Compound & Symmetry & Case & Method & Remark & V/N [Å3/atom] & lab value \\
\hline
As1 Te1 U1 & P4/nmm, no. 129 & under biaxial strain of +3% in the (001) plane & HSE & - & 26.2 & unstrained As1 Te1 U1 (P4/nmm): volume 25.36 Å³/atom (diffraction) \\
Mo1 O5 P1 & C2/c, no. 15 & under 6 GPa & r²SCAN & - & 11.3 & Mo1 O5 P1 (Cc) at ambient pressure: volume 12.23 Å³/atom (300 K, diffraction) \\
Co2 Cu1 Nb1 Ti1 & Ama2, no. 40 & - & GGA-PBEsol & - & 13.2 & - \\
bixbyite In2O3 & Ia-3 & - & MACE-MPA-0 (machine-learned potential) & - & 13.7 & volume 12.94 Å³/atom (diffraction) \\
cubic Laves phase CaRh2 & - & - & MACE-MPA-0 (machine-learned potential) & - & 18.3 & - \\
ordered NiS0.5Se0.5 & I-4m2, no. 119 & - & GGA-PBEsol & - & 16.7 & - \\
C1 Cd1 Cr2 & R3m, no. 160 & - & rMS-RPBEl & doubtful & 12.8 & - \\
Cd1 O4 Rb2 Ti1 & I-4, no. 82 & - & r²SCAN+D3(BJ) & - & 18.2 & - \\
GeSi3 & P3m1 & - & GGA-PBEsol & - & 20.6 & - \\
A15 Cr3Pt & - & under biaxial strain of +0.75% in the (111) plane & r²SCAN-L & - & 12.6 & unstrained Cr3Pt (Pm-3n): volume 13.03 Å³/atom (diffraction) \\
Cu1 F1 Sr1 Te1 & P4/nmm, no. 129 & - & PET-MAD-S 1.6+D3(BJ) (machine-learned potential) & - & 20.3 & - \\
Cu2 Hg1 S4 Sn1 & I-42m, no. 121 & - & PET-OMAD-S (machine-learned potential) & - & 20.8 & - \\
Mn1 Na1 O2 & P2/c, no. 13 & - & PET-OMat-S (machine-learned potential) & - & 11.4 & Mn1 Na1 O2 (C2/m): volume 10.70 Å³/atom (diffraction) \\
Al4 Ga1 In1 P2 Sb4 & Cm, no. 8 & - & GGA-PBEsol & - & 26.8 & - \\
Bi2 Ge2 S5 & P-3m1, no. 164 & P-3m1 ordering, 14% unlike pairs & rev-vdW-DF2 & - & 23.7 & - \\
ordered Ge0.6Sn0.4S0.6Te0.4 & Cm, no. 8 & - & GGA-PBEsol & - & 23.9 & - \\
Au1 F6 V1 & R-3, no. 148 & ε_[0001] = +3%, uniaxial & GGA-PBEsol & - & 14.2 & - \\
Ge1 Li2 Se4 Zn1 & I-42m, no. 121 & - & SevenNet-l3i5 (machine-learned potential) & - & 23.9 & Ge1 Li2 Se4 Zn1 (Pc): volume 23.15 Å³/atom (296 K, diffraction) \\
ordered Si0.5Ge0.375Sn0.125 & Amm2, no. 38 & - & r²SCAN & - & 22.7 & - \\
ordered K0.4Li0.6Br & C2/m, no. 12 & - & r²SCAN & - & 27.1 & - \\
In4 Mn1 Pd5 & P4/mmm, no. 123 & - & r²SCAN & not the ground state & 17.0 & - \\
MgAu2In & Fm-3m & - & r²SCAN & - & 18.6 & - \\
C6 N6 O3 & P2_1/c, no. 14 & under 6 GPa & HSE06+D3(BJ) & - & 10.4 & C6 N6 O3 (P21/c) at ambient pressure: volume 13.90 Å³/atom (293 K, diffraction) \\
Co8 Ti1 Y3 & R3m, no. 160 & - & r²SCAN & doubtful & 14.7 & - \\